First-principles data

orthorhombic magnesium silicon nitride, [100] axis strained by +2%, remaining dimensions unchanged by HSE06@PBE => theoretical lowest direct band-gap energy E_dir 5.581 eV; vs expt.: MgSiN2 (Pna21): smallest direct gap = 6.35 eV (film, optical transmittance)
ZrI4 (C2/c) by PBE0@PBE => theoretical lowest direct band-gap energy E_dir 3.591 eV
2H-silicon carbide (P6_3mc, no. 186), initial structure: wurtzite by HSE06@PBE => theoretical lowest direct band-gap energy E_dir 5.043 eV; vs expt.: SiC (cubic, F-43m): smallest direct gap = 6.0 eV (300 K)
tetragonal zirconia, [110] axis strained uniaxially by +3.6% by GW (G0W0@PBE) => theoretical lowest direct band-gap energy E_dir 5.281 eV; vs expt.: ZrO2 (tetragonal, P42/nmc): smallest direct gap = 5.87 eV (film, nanostructure, 5 nm layers in Al2O3 nanolaminate, Al2O3 absorption subtracted, optical transmission and reflection)